Computed values

| compound | space group | system | functional | remark | result | experiment |
|---|---|---|---|---|---|---|
| ZrRuGe2Si2 | C2 | -3% uniaxial strain along [010], other dimensions held | PBEsol | doubtful: the average over energy may be far from the value at the Fermi level itself, and can even change the other way | density of states within about 0.2 eV of the Fermi level 0.216 states/eV per atom | - |
| Si4C3Ge | Cm | +2.4% shear strain between [100] and [010] | PBE | - | density of states within about 0.2 eV of the Fermi level 0.140 states/eV per atom; energy relative to the unstrained cell 2.249 meV/atom; shear stress 2.282 GPa | - |
| tetragonal Ni2BaAs2 | - | -1.2% uniaxial strain along [110] | PBEsol | - | density of states within about 0.2 eV of the Fermi level 0.760 states/eV per atom; energy relative to the unstrained cell 0.385 meV/atom; uniaxial stress, positive in tension -0.576 GPa | - |
| Sn2GeGa5 | P3m1 | - | r2SCAN | - | density of states within about 0.2 eV of the Fermi level 0.397 states/eV per atom | - |
| MgSnAs2 | R3m | -4.5% uniaxial strain along [0001], other dimensions held | PBEsol | doubtful | density of states within about 0.2 eV of the Fermi level 0.050 states/eV per atom | - |
| Hf2ZrC3 | P-3m1 | on the lattice of ZrTa2C3 | LDA | - | density of states within about 0.2 eV of the Fermi level 0.138 states/eV per atom | - |
| B11 CuTi | - | at 15 GPa | PW91 | - | density of states within about 0.2 eV of the Fermi level 0.550 states/eV per atom; mean Fermi velocity 4.161 10⁵ m/s | - |
| BiAuAg2 | F-43m | - | PBE | - | density of states within about 0.2 eV of the Fermi level 0.495 states/eV per atom; mean Fermi velocity 6.935 10⁵ m/s | - |
| CaCu5-type LaCo5 | P6/mmm | -1.5% uniaxial strain along [1-100] | PBEsol | - | density of states within about 0.2 eV of the Fermi level 1.562 states/eV per atom; spin polarisation near the Fermi level -79.41 %; largest spin moment on one atom 1.452 μB; energy relative to the unstrained cell 0.772 meV/atom; uniaxial stress, positive in tension -1.391 GPa | unstrained LaCo5 (P6/mmm): ordered moment = 1.76 μB (for Co, 293 K, time-of-flight neutron powder diffraction) |
| ordered NiSe0.5S0.5 | P-6m2 | - | PBEsol | - | density of states within about 0.2 eV of the Fermi level 0.643 states/eV per atom; mean Fermi velocity 3.660 10⁵ m/s; shear modulus (Hill average) 13.89 GPa; Young's modulus (Hill average) 40.39 GPa; elastic constant C11 190.3 GPa; elastic constant C12 142.9 GPa | - |
| Zr2Hf2C3P | R-3m | - | PBEsol | - | density of states within about 0.2 eV of the Fermi level 0.163 states/eV per atom | - |
| VGaS2Se2 | P-4m2 | -4.5% biaxial strain in the (001) plane | LDA | - | density of states within about 0.2 eV of the Fermi level 0.461 states/eV per atom; spin polarisation near the Fermi level 57.29 %; largest spin moment on one atom 1.218 μB | - |
| ordered Zr0.5Ti0.5N | R-3m | +1.6% biaxial strain in the (0001) plane | PBE | - | density of states within about 0.2 eV of the Fermi level 0.419 states/eV per atom; energy relative to the unstrained cell 7.307 meV/atom; mean in-plane stress, positive in tension 6.839 GPa | - |
| BiCuTeSe | Pmc21 | +3% biaxial strain in the (100) plane | PBEsol | doubtful | density of states within about 0.2 eV of the Fermi level 0.230 states/eV per atom | - |
| Ni4GdMg | F-43m | - | PBEsol | doubtful: the average over energy may be far from the value at the Fermi level itself, and can even change the other way | density of states within about 0.2 eV of the Fermi level 0.894 states/eV per atom | - |
| ordered Zr0.5Ti0.5MoSi2 | Pmm2 | +2% uniaxial strain along [001], other dimensions held | PBE | - | density of states within about 0.2 eV of the Fermi level 0.600 states/eV per atom; energy relative to the unstrained cell 4.045 meV/atom; uniaxial stress, positive in tension 3.999 GPa | - |
| MoTaS4 | P-6m2 | +1% biaxial strain in the (0001) plane, other dimensions held | PBE+D3(BJ) | - | density of states within about 0.2 eV of the Fermi level 0.392 states/eV per atom; energy relative to the unstrained cell 2.983 meV/atom; mean in-plane stress, positive in tension 2.638 GPa | - |
| VTi2Hf2N5 | I4/mmm | - | LDA | - | density of states within about 0.2 eV of the Fermi level 0.484 states/eV per atom | - |
| VTiHfN3 | P3m1 | +1.6% biaxial strain in the (11-20) plane, other dimensions held | PBEsol | doubtful | density of states within about 0.2 eV of the Fermi level 0.532 states/eV per atom | - |
| Zn3Mn | Pm-3m | on the lattice of MnNi3 | PBE | - | density of states within about 0.2 eV of the Fermi level 0.406 states/eV per atom; mean Fermi velocity 4.132 10⁵ m/s; spin polarisation near the Fermi level 9.20 %; largest spin moment on one atom 1.720 μB | unstrained Zn3Mn (α): ordered moment = 2.5 μB (for Mn, neutron diffraction) |
| YNbFe4 | F-43m | - | LDA | - | density of states within about 0.2 eV of the Fermi level 1.200 states/eV per atom; spin polarisation near the Fermi level -19.52 %; largest spin moment on one atom 1.546 μB | - |
| ordered Sn0.5Ge0.5 | I-4m2 | at 6 GPa | LDA | - | density of states within about 0.2 eV of the Fermi level 0.386 states/eV per atom; mean Fermi velocity 13.49 10⁵ m/s | - |
| NbLuO2Se2 | P-4m2 | at 8 GPa | r²SCAN+rVV10 | - | density of states within about 0.2 eV of the Fermi level 0.227 states/eV per atom | - |
| HfSi4CGe4 | R3m | - | AM05 | - | density of states within about 0.2 eV of the Fermi level 0.510 states/eV per atom | - |
| Ta3Hf4 | Imm2 | at 6 GPa | LDA | - | density of states within about 0.2 eV of the Fermi level 1.231 states/eV per atom | - |
| SnPtS2Te2 | P2/m | +0.75% biaxial strain in the (001) plane | optB86b-vdW | - | density of states within about 0.2 eV of the Fermi level 0.226 states/eV per atom | - |
| Al2MgCGe | P3m1 | -1.2% uniaxial strain along [0001] | SCAN | - | density of states within about 0.2 eV of the Fermi level 0.122 states/eV per atom | - |
| W2AgNi | Pmmm | - | RPBE | - | density of states within about 0.2 eV of the Fermi level 1.060 states/eV per atom; mean Fermi velocity 3.616 10⁵ m/s | - |
| Ta (tantalum metal) | Im-3m | - | PBE | - | density of states within about 0.2 eV of the Fermi level 1.357 states/eV per atom; mean Fermi velocity 5.847 10⁵ m/s | - |
| Co3Ni | Pm-3m | - | r2SCAN | - | density of states within about 0.2 eV of the Fermi level 0.768 states/eV per atom; mean Fermi velocity 3.665 10⁵ m/s; spin polarisation near the Fermi level -68.91 %; largest spin moment on one atom 1.907 μB | - |
| Co2Cu3 | R-3m | +3% biaxial strain in the (0001) plane | LDA | - | density of states within about 0.2 eV of the Fermi level 1.005 states/eV per atom; spin polarisation near the Fermi level -63.05 %; largest spin moment on one atom 1.473 μB | - |
| Al2Mo | I4/mmm | - | r2SCAN | - | density of states within about 0.2 eV of the Fermi level 0.860 states/eV per atom; mean Fermi velocity 3.241 10⁵ m/s | - |